Simulation summary

| Formula | Space group | Case | Functional | Remark | Ionization potential [eV] | experiment |
|---|---|---|---|---|---|---|
| manganese zinc chloride MnZnCl4 | C2/m | isolated sheet, thickness 1 layer | B3LYP | - | 7.95 | - |
| cubic SrF2(111) | Fm-3m | d_slab = 10.0 Å | DFT (PBEsol) | - | 7.73 | SrF2 (Fm-3m): ionisation energy = 10.96 eV (printed as work function, Fermi energy plus half the gap) |
| Lu2Si3N4O3 | P-421m | (100) surface, 3.8 Å film | DFT (PBE) | - | 5.26 | - |
| GeBiSbSe4 | - | isolated sheet | HSE06@PBE | doubtful | 5.87 | - |
| MoSSe | Pnma | isolated sheet, 2-layer stack | r2SCAN+D3(BJ)-ATM | - | 5.47 | - |
| LaNbO4 | I41/a | (001) surface, 8.8 Å film | TPSS | - | 6.90 | - |
| CdHgSTe(11-20) | P3m1 | d_slab = 8.7 Å | PBE+D3(BJ) | - | 5.41 | - |
| PbF4 | I4/mmm | sheet, 3 layers | PBE+D3 | - | 10.62 | - |
| Ge2Sc2S5 | P-3m1 | sheet, 2 layers | LAK | - | 6.15 | - |
| GeSb2Te4 | R3m | isolated sheet, thickness 1 layer | DFT (r2SCAN) | doubtful | 4.68 | - |
| CuPt-ordered Ga2PAs | R3m | (11-20) surface, 8.0 Å film | HSE06@PBE | - | 5.52 | - |
| indium aluminum nitride InAlN2 | P3m1 | (11-20)-oriented surface, d_slab = 10.0 Å | PBEsol+D3 | - | 5.26 | - |
| β-GaS | P63/mmc | sheet, 4 layers | DFT (LDA) | - | 5.90 | GaS (P63/mmc): ionisation energy = 6.5 eV |
| aluminum gallium nitride AlGa3N4 | Cm | (010)-oriented surface, d_slab = 4.7 Å | HSEsol | - | 6.34 | - |
| α-GeS | - | isolated sheet, thickness 1 layer | LDA+SOC | - | 5.23 | GeS (orthorhombic layered, Pnma): ionisation energy = 5.74 eV (XPS) |
| β-SiC(110) | - | H-terminated 4.6 Å slab | vdW-DF | - | 5.53 | - |
| rock-salt LiCl | Fm-3m | (110) surface, 14.3 Å film | DFT (PBE) | - | 6.76 | - |
| Sn3MgO4 | - | sheet | DFT (r2SCAN) | doubtful | 4.97 | - |
| Ruddlesden-Popper Ba2ZrS4(100) | - | d_slab = 4.9 Å | HSE06@PBE | - | 5.41 | - |
| Al5As4Sb(11-20) | R3m | d_slab = 8.2 Å | DFT (r2SCAN) | - | 5.41 | - |
| PtSiSe2TeS | Cm | isolated sheet, 2-layer stack | PBE+D3(BJ) | doubtful | 5.65 | - |
| Cd3S2Se | P3m1 | (11-20) surface, 8.5 Å film | DFT (PBE) | - | 5.90 | - |
| magnesium telluride MgTe | P63mc | (10-10)-oriented surface, d_slab = 12.0 Å | DFT (r2SCAN) | - | 5.84 | - |
| LaCuOSe | P4/nmm | (100) surface, 8.0 Å film | PBE+U+D3 | - | 3.70 | - |
| silver rhenium oxide AgReO4 | I41/a | (001)-oriented surface, d_slab = 5.8 Å | DFT (PBE) | - | 7.47 | - |
| SnSi3 | Pmma | (100) surface, 5.9 Å film, hydrogen-capped | DFT (r2SCAN) | - | 4.93 | - |
| silver copper iodide AgCuI2 | P21/m | isolated sheet, thickness 1 layer | HSEsol | - | 5.99 | - |
| HfSSe | - | neutral point defect V_Hf (next to 4 S and 2 Se) in a sheet, supercell of 27 atoms | SCAN | doubtful | 6.52 | - |
| reidite (ZrSiO4) | - | (001)-oriented surface, d_slab = 13.3 Å | DFT (PBE) | - | 7.39 | - |
| titanium tin sulfide TiSnS4 | - | isolated sheet | LAK | - | 6.92 | - |
| chalcopyrite CdSnAs2(110) | I-42d | d_slab = 8.7 Å | WC | - | 4.84 | - |
| Ga3PAs2(11-20) | P3m1 | d_slab = 7.9 Å | r2SCAN+D3(BJ) | - | 5.36 | - |